Simulation summary

compound	symmetry	case	method	remark	result	experiment
Y8As9S7	Pm, no. 6	-	r²SCAN	-	bulk modulus 84 GPa	-
CuAlGeSiP4	I-4	neutral Cu vacancy, Cu-rich	r²SCAN	-	ΔEf 1.76 eV	-
MnCr2O4	Fd-3m	-	r2SCAN+U	-	elastic shear modulus 71 GPa; Young's modulus E 188 GPa	-
AlTaN2	P6_3/mmc, no. 194	-	r²SCAN	-	ρ 10.42 g/cm3; E_compound − E_competing phases 112 meV per atom; cohesive energy (E_coh) 6.65 eV/atom	-
Ca4BiI5	C2/m	-	r2SCAN+rVV10	-	ρ 4.35 g/cm3; E_compound − E_competing phases 6 meV per atom; cohesive energy (E_coh) 3.53 eV/atom	-
Hf3Zr5N8	R-3m, no. 166	-	r²SCAN	-	net magnetization 0.00 Bohr magnetons per atom	-
Pt2Bi	P6_3/mmc, no. 194	(21-30) surface plane	r2SCAN+rVV10	perhaps lowered by a distortion	surface energy σ 0.54 J m-2	-
Ti2ON2	P1, no. 1	-	r²SCAN	-	computed band gap Eg 1.34 eV	-
ZnBeSe2	I-42d, no. 122	-	r²SCAN	-	average volume per atom 19.8 Å^3/atom	-
NaCaO(OH)	Cmcm, no. 63	-	r2SCAN+rVV10	-	E_exfol 21.8 meV/Å²	-
YAgO2	R-3m, no. 166	-	an optimally tuned hybrid with spin-orbit coupling	-	computed band gap Eg 4.37 eV	-
TlBiSn6Te8	Fm-3m, no. 225	-	r2SCAN+rVV10	-	average volume per atom 32.4 Å^3/atom	-
TbFeSi2	P2_1/m, no. 11	-	r²SCAN	4f moments left out	net magnetization 0.00 Bohr magnetons per atom	-
Pt3GeBi5	P31m	-	r2SCAN+rVV10	-	ρ 12.72 g/cm3; E_compound − E_competing phases 75 meV per atom; cohesive energy (E_coh) 4.13 eV/atom; DOS at the Fermi level 0.40 per eV per atom	-
KSr2GdSn12O16	P3	-	r²SCAN	-	ΔHf -1.79 eV/atom	-
Ag4Hg4V3O12(AsO4)	Cmc2_1, no. 36	-	r²SCAN	-	net magnetization 0.00 Bohr magnetons per atom	-
Ta3Co3GaSiAs	C222, no. 21	(310) surface plane, NSP calculation	r²SCAN	may be polar	surface energy σ 2.77 J m-2	-
CaFe2O4-type CaCo2O4	-	-	r2SCAN+U	-	elastic shear modulus 134 GPa; Young's modulus E 332 GPa	-
Ti6Ni17Ge4Si3	I4mm	neutral Ni vacancy, Ni-rich	GGA-PBEsol	-	ΔEf 0.25 eV	-
Hf2Ta4Rh5Ir2Sb7	C2, no. 5	(421) surface plane	r²SCAN	may be polar	surface energy σ 1.79 J m-2	-
K4TlVMo2O12	P-3, no. 147	element: Li	r²SCAN	-	computed Eg after Li filling 0.62 eV	-
Mg4W13Ru12	I-43m	(110) surface	r²SCAN	-	vacuum work function 4.44 eV	-
PtPb	P63/mmc	-	r²SCAN	-	ΔHf -0.31 eV/atom	formation enthalpy -69.39 kJ/mol (high-temperature direct synthesis calorimetry)
Ca4Al6O13	I-43m	-	DD-r2SCANH	-	computed band gap Eg 7.65 eV	-